Computed values

| Compound | Space group | Case | Method | Remark | Result | experiment |
|---|---|---|---|---|---|---|
| Ag2CdO4 | C2/c | Zn substituting for Cd, 1 in 4 | DFT-HSE06 | - | theoretical maximum bandgap in the neighbourhood of the Fermi energy 2.211 eV; theoretical E_gap (HOMO-LUMO) 2.211 eV | - |
| SrCa₂Te₃ | P3̄m1 | Sb_Te (next to 3 Ca and 3 Sr), 1-in-12 replacement | DFT-HSE06 | doubtful: a hybrid seldom loses a moment, so this one has probably kept a false state from its start | theoretical maximum bandgap in the neighbourhood of the Fermi energy 1.826 eV; theoretical E_gap (HOMO-LUMO) 0.000 eV; total spin moment per cell 0.000 μ_B; largest atomic spin magnetic moment 0.000 μ_B | - |
| lead metastannate | R3̄ | Sb_Sn, 1-in-8 replacement | DFT (LDA) | - | theoretical maximum bandgap in the neighbourhood of the Fermi energy 2.760 eV; theoretical E_gap (HOMO-LUMO) 0.000 eV | undoped PbSnO3 (Fd-3m): band gap = 2.8 eV (powder, UV-vis diffuse reflectance) |
| stannite Cu₂ZnSiTe₄ | - | C_Si, 1-in-5 replacement | DSH | doubtful | theoretical maximum bandgap in the neighbourhood of the Fermi energy 0.936 eV | undoped Cu2ZnSiTe4 (tetragonal, I-42m): band gap = 1.47 eV |
| Ag2Cr3TaS8 | R-3m | neutral S vacancy (next to 1 Ag and 3 Cr), 28-atom cell | DFT-PBEsol | - | theoretical maximum bandgap in the neighbourhood of the Fermi energy 0.281 eV; theoretical E_gap (HOMO-LUMO) 0.281 eV | - |
| In3Al3P5Sb | Cm | neutral Al vacancy (next to 3 P and 1 Sb), 36-atom cell | DFT-HSE06 | - | theoretical maximum bandgap in the neighbourhood of the Fermi energy 0.736 eV; theoretical E_gap (HOMO-LUMO) 0.000 eV | - |
| AgHg₂InTe₄ | I4̄2m | Al_Hg, 1-in-8 replacement | DFT-HSE06 | - | theoretical maximum bandgap in the neighbourhood of the Fermi energy 0.511 eV; theoretical E_gap (HOMO-LUMO) 0.000 eV | - |
| monoclinic tungstic oxide | P2₁/c | - | DD-r²SCANH | - | theoretical maximum bandgap in the neighbourhood of the Fermi energy 3.517 eV; theoretical E_gap (HOMO-LUMO) 3.517 eV | band gap = 2.8 eV (monoclinic) |
| InSiTe₃ | P3̄1m | W_In, 1-in-6 replacement | CAM-B3LYP | - | theoretical maximum bandgap in the neighbourhood of the Fermi energy 3.368 eV; theoretical E_gap (HOMO-LUMO) 3.368 eV; total spin moment per cell 3 μ_B; largest atomic spin magnetic moment 2.087 μ_B | - |
| MgZn3S4 | Pmm2 | - | DFT-PBEsol | - | theoretical maximum bandgap in the neighbourhood of the Fermi energy 2.306 eV; theoretical E_gap (HOMO-LUMO) 2.306 eV | Zn0.75Mg0.25S (alloy, P63mc): band gap = 3.95 eV (film, 300 K, optical transmission) |
| RbKCa₂Sb₂ | P4mm | - | DFT (LDA) | - | theoretical maximum bandgap in the neighbourhood of the Fermi energy 1.494 eV; theoretical E_gap (HOMO-LUMO) 1.494 eV | - |
| Sr₂LaNbN₄ | Pmn2₁ | V_N⁰ (site 2 of 3), 32-atom supercell | DFT-PBEsol | doubtful: the moment doesn't fit the electron count, so bands are partly filled on this k-mesh | theoretical maximum bandgap in the neighbourhood of the Fermi energy 0.825 eV; theoretical E_gap (HOMO-LUMO) 0.000 eV | - |
| Cs₃YF₆ | P1̄ | V_F⁰ (site 3 of 3), 30-atom supercell | DFT-HSE06 | - | theoretical maximum bandgap in the neighbourhood of the Fermi energy 6.171 eV; theoretical E_gap (HOMO-LUMO) 0.776 eV; total spin moment per cell 1 μ_B | - |
| ilmenite-type zinc metagermanate | R3̄ | Ta_Zn, 1-in-8 replacement | MS-PBEl | - | theoretical maximum bandgap in the neighbourhood of the Fermi energy 1.538 eV; theoretical E_gap (HOMO-LUMO) 0.000 eV | - |
| La2PoH4 | R-3m | neutral Po vacancy, 49-atom cell | DFT (LDA) | - | theoretical maximum bandgap in the neighbourhood of the Fermi energy 0.874 eV; theoretical E_gap (HOMO-LUMO) 0.328 eV | - |
| chalcopyrite magnesium silicon diphosphide | - | - | HSE03 | - | theoretical maximum bandgap in the neighbourhood of the Fermi energy 1.831 eV; theoretical E_gap (HOMO-LUMO) 1.831 eV | band gap = 2.34 eV (chalcopyrite, UV-vis-NIR transmittance) |
| Ga₂Al₅N₇ | C2/m | O_N (next to 5 Al and 1 Ga), dopant: O, 7.14% | DFT-HSE06 | - | theoretical maximum bandgap in the neighbourhood of the Fermi energy 3.857 eV; theoretical E_gap (HOMO-LUMO) 0.000 eV | - |
| Ag₃VSSe₃ | R3m | Cl_S, 1-in-4 replacement | DFT-r2SCAN | - | theoretical maximum bandgap in the neighbourhood of the Fermi energy 0.569 eV; theoretical E_gap (HOMO-LUMO) 0.000 eV | - |
| scandium oxide fluoride | Pnma | - | r²SCAN+rVV10 | - | theoretical maximum bandgap in the neighbourhood of the Fermi energy 5.498 eV; theoretical E_gap (HOMO-LUMO) 5.498 eV | - |
| Ga6AlN7 | Cm | neutral N vacancy (site 3 of 7), 28-atom cell | DFT-HSE06 | doubtful | theoretical maximum bandgap in the neighbourhood of the Fermi energy 2.481 eV; total spin moment per cell 0.000 μ_B; largest atomic spin magnetic moment 0.000 μ_B | - |
| LiMnPO4 | Cmcm | - | BEEF-vdW | not the ground state | theoretical maximum bandgap in the neighbourhood of the Fermi energy 1.343 eV; theoretical E_gap (HOMO-LUMO) 1.343 eV | - |
| Se₂S | P2₁ | Sb_Se (site 2 of 2), 1-in-24 replacement | rVV10 | doubtful | theoretical maximum bandgap in the neighbourhood of the Fermi energy 0.462 eV | - |
| hexagonal perovskite Ba₅Ta₄O₁₅ | - | Mn_Ta (3-fold site), 1-in-4 replacement | DFT-HSE06 | doubtful: the run may have ended in a false, metastable or unconverged electronic or spin state | theoretical maximum bandgap in the neighbourhood of the Fermi energy 2.937 eV; theoretical E_gap (HOMO-LUMO) 0.462 eV | undoped Ba5Ta4O15 (hexagonal layered perovskite, P-3m1): optical gap = 3.97 eV (powder, 298 K, UV-vis diffuse reflectance) |
| Rb₃MnH₅ | I4/mcm | - | DFT-HSE06 | not the ground state | theoretical maximum bandgap in the neighbourhood of the Fermi energy 3.626 eV; theoretical E_gap (HOMO-LUMO) 3.626 eV; largest atomic spin magnetic moment 3.830 μ_B | - |